| Crystal | Space group | Case | expt. | Method | Remark | Result |
|---|---|---|---|---|---|---|
| trigonal BaSrAg2P2 | P-3m1, trigonal | - | - | HSE06 hybrid DFT | - | E_form -0.84 eV/atom |
| trigonal RbMgBiBr6 | P312, trigonal | - | - | r2SCAN meta-GGA | - | CBM effective mass 1.08 mₑ |
| NiZrF6 | R-3 | - | - | HSE06 hybrid DFT | - | largest single-site spin moment (m_max) 1.823 μ_B |
| tetragonal Hf3Fe2Ni | P4/mmm, tetragonal | +3% strain along the [100] axis, no transverse cell relaxation | - | HSE06 hybrid DFT | - | mean density of states in a window of roughly ±0.2 eV centred on E_F 0.555 states/eV per atom; uniaxial stress σ (positive in tension) 8.113 GPa |
| monoclinic Pb2SnI6 | C2/m, monoclinic | - | - | mTASK | - | calculated VBM–CBM gap 3.38 eV |
| MnNbAl | P63/mmc | - | - | r2SCAN meta-GGA | - | net magnetization 0.89 μB per atom |
| rhombohedral ordered Mg0.25Zn0.75O | R-3m, rhombohedral | - | - | DFT (PBEsol) | without LO-TO splitting | highest optical phonon frequency at Γ 577 cm^-1 |
| orthorhombic La2RuPd | Amm2, orthorhombic | - | - | PET-OMat-S (machine-learned potential) | without LO-TO splitting | highest optical phonon frequency at Γ 133 cm^-1 |
| tetragonal FrRbK2OBr2 | I4mm, tetragonal | - | - | DFT-LDA | doubtful | average high-frequency dielectric constant 3.078; zero-frequency electronic refractive index (directional average) 1.754 |
| Cd3Zn2SeTe4 | I-4m2 | - | - | Stillinger-Weber (force field) | - | bulk modulus K 51 GPa |
| tetragonal Ni2AgZn | P4/mmm, tetragonal | at a pressure of 6 GPa | - | LDA (VWN) | - | mean density of states in a window of roughly ±0.2 eV centred on E_F 0.379 states/eV per atom; mean Fermi velocity ⟨v_F⟩ 5.177 10⁵ m/s |
| rhombohedral Zn2GaAl3O8 | R-3m, rhombohedral | - | - | DFT-LDA | - | CBM effective mass 0.32 mₑ |
| monoclinic InGaAl2Sb4 | Cm, monoclinic | - | - | DFT (PBEsol) | - | E_form -0.10 eV/atom |
| orthorhombic Ga4NSb3 | Pmm2, orthorhombic | - | - | DFT-LDA | - | cell volume per atom 22.7 Å3/atom |
| monoclinic Li3AgGe2O6 | P2_1, monoclinic | - | - | SevenNet-0 (machine-learned potential) | - | cell volume per atom 12.4 Å3/atom |
| TiIrP | F-43m | - | - | r2SCAN meta-GGA | - | theoretical density 9.352 g cm⁻³; mean nearest-neighbour distance 2.500 Å; lattice parameter a 5.774 Å; P-site bond length averaged over the 4 nearest neighbours 2.500 Å |
| trigonal MgYIr2Ga2 | P-3m1, trigonal | - | - | r2SCAN meta-GGA | - | lowest q = 0 optical phonon frequency ν_opt (minus sign if imaginary) 75.36 cm^-1 |
| tetragonal TiCo2Pt | P4/mmm, tetragonal | -2.25% equibiaxial strain in (001) | - | r2SCAN meta-GGA | doubtful | perpendicular strain ε_⊥ along the (001) normal 2.545 % |
| tetragonal Nb4WCr | P4/mmm, tetragonal | - | - | r2SCAN meta-GGA | - | theoretical density 10.15 g cm⁻³; mean nearest-neighbour distance 2.739 Å; lattice parameter a 3.189 Å; lattice parameter c 9.766 Å; Nb-site bond length averaged over the 14 nearest neighbours 2.974 Å |
| trigonal In4NP3 | P3m1, trigonal | - | - | B1WC | doubtful: the k-mesh, or the interpolation on it, may be too coarse | calculated VBM–CBM gap 0.35 eV |
| tetragonal Ti4WCo3 | P4/mmm, tetragonal | - | - | r2SCAN meta-GGA | - | mean density of states in a window of roughly ±0.2 eV centred on E_F 0.893 states/eV per atom |
| Mo3S5Te | Cm | - | - | r2SCAN+D3(BJ) | - | calculated VBM–CBM gap 0.85 eV |
| orthorhombic ordered HfSi0.5Ge0.5 | Pmn2_1, orthorhombic | - | - | HSE06 hybrid DFT | - | calculated VBM–CBM gap 0.00 eV |
| tetragonal HfZrZnIn | I4/mmm, tetragonal | at a pressure of 5 GPa | - | r2SCAN meta-GGA | - | lattice parameter a 4.268 Å; lattice parameter c 16.67 Å; theoretical density 9.841 g cm⁻³; mean nearest-neighbour distance 2.887 Å; minimum first-shell distance around In 3.018 Å; largest In–ligand distance in the first coordination shell 3.142 Å |
| trigonal BaMgPH | P3m1, trigonal | - | - | PBEsol on HSE06 bands with spin–orbit coupling | - | direction-averaged μ_e at 300 K 64.73 cm²/Vs; electron mobility (⊥ c, 300 K) 74.56 cm²/Vs; c-axis component of the electron mobility tensor at 300 K 45.08 cm²/Vs; direction-averaged hole drift mobility at 300 K 45.75 cm²/Vs; hole mobility perpendicular to the c axis at 300 K 54.93 cm²/Vs; hole mobility along the c axis at 300 K 27.38 cm²/Vs |
| ZrAuAg2 | I-4m2 | - | - | EAM (force field) | doubtful: it relaxed to a cell whose proportions differ from the given one's by over 8% | lowest q = 0 optical phonon frequency ν_opt (minus sign if imaginary) 101.8 cm^-1 |
| rutile iridium dioxide | - | under +1.12% shear between [100] and [001] | - | r2SCAN+D3(BJ)-ATM | - | mean density of states in a window of roughly ±0.2 eV centred on E_F 0.476 states/eV per atom; strain energy 0.482 meV/atom; τ_shear 1.303 GPa |
| rhombohedral Ga2Al3P3As2 | R3m, rhombohedral | -1% equibiaxial strain in (0001) | - | GFN1-xTB (tight binding) | - | cell volume per atom 21.7 Å3/atom |
| rhombohedral YNbP2 | R-3m, rhombohedral | fixed YHfP2 cell | - | WC | - | mean density of states in a window of roughly ±0.2 eV centred on E_F 0.428 states/eV per atom; mean Fermi velocity ⟨v_F⟩ 4.023 10⁵ m/s |
| Pd3Sn | Pmmn | - | Pd3Sn (Pm-3m): volume = 15.61 Å³/atom (diffraction) | MS-B86bl | - | cell volume per atom 15.9 Å3/atom |
| BaIrSiO6 | P312 | - | - | MACE-MPA-0 (machine-learned potential) | - | E_form -2.03 eV/atom |
| rhombohedral Ga2Al2BAs5 | R3m, rhombohedral | - | - | PET-OMat-S (machine-learned potential) | - | polycrystalline shear modulus in the Voigt-Reuss-Hill approximation 42.34 GPa; E_VRH 105.7 GPa; c11 127.5 GPa; c12 42.65 GPa; c13 34.04 GPa; c33 153.3 GPa |